Calculated properties

intermetallic Zr2Nb2Pd in I4/mmm; DFT (PBEsol); bulk modulus B 150 GPa
wurtzite indium monoantimonide, (0001) in-plane biaxial strain of -4.5%, no out-of-plane cell relaxation; hybrid DFT (HSE06); calculated band gap 0.67 eV; vs lab value: unstrained InSb (F-43m): band gap 0.16 eV
InGa3PSb3 in Cm; MACE-MPA-0 (machine-learned potential); average volume per atom 23.6 Å³ per atom
intermetallic MnAlSn in Pnma, biaxially strained by +1.6% in the (001) plane; hybrid DFT (HSE06); maximum distance from Mn to its first-shell neighbors 3.310 Å; out-of-plane strain normal to (001) -1.680 %
ScGaAlN3 (scandium gallium aluminum nitride) in Imm2, uniaxially strained by -0.75% along [010]; PET-OMat-S (machine-learned potential); average volume per atom 10.0 Å³ per atom
B4PAsSb2 in Pmm2; hybrid DFT (HSE06); lattice parameter a 3.487 Å; lattice parameter b 3.489 Å; unit cell dimension c 9.921 Å; mass density 5.403 g cm⁻³; ⟨d_NN⟩ 2.116 Å; minimum distance from P to its nearest neighbors 2.040 Å
ZnZr3N in Pmmm; hybrid DFT (HSE06); lowest zone-center optical phonon frequency (negative if imaginary) 101.4 cm⁻¹
MgZrN2 (magnesium zirconium nitride) in I4_1/amd; DFT (r2SCAN); average volume per atom 11.4 Å³ per atom
Zr2TiVN4 (zirconium titanium vanadium nitride) in I4/mmm; SevenNet-0 (machine-learned potential) (remark: not the ground state); C44 58.27 GPa; ν_H 0.352; polycrystalline longitudinal sound velocity 8.067 km/s; v_t (polycrystal) 3.859 km/s; Debye temperature from elastic constants 582.0 K
CuCd2GaSe4 in I-4, -2.4% biaxial strain in the (110) plane; DFT (r2SCAN); calculated minimum direct band gap 0.497 eV
BiSb3Se6 in Cm; rVV10; ΔE_f -0.28 eV atom⁻¹
Sr2SnTe3 (strontium tin telluride) in C2/m; DFT (PBEsol); average volume per atom 34.7 Å³ per atom
TiCoSi (titanium cobalt silicide) in P-62m, uniaxially strained by +2.4% along [11-20]; hybrid DFT (HSE06); lowest zone-center optical phonon frequency (negative if imaginary) 76.34 cm⁻¹
WSiC2 in P6_3mc; SevenNet-l3i5 (machine-learned potential); bulk modulus B 272 GPa
Li2Al2S3Se in C2; DFT (PBEsol); ΔE_f -1.23 eV atom⁻¹
YC8 (yttrium carbide) in P6/mmm; MACE-MPA-0 (machine-learned potential) (remark: without LO-TO splitting); highest Γ-point phonon frequency 1152 cm⁻¹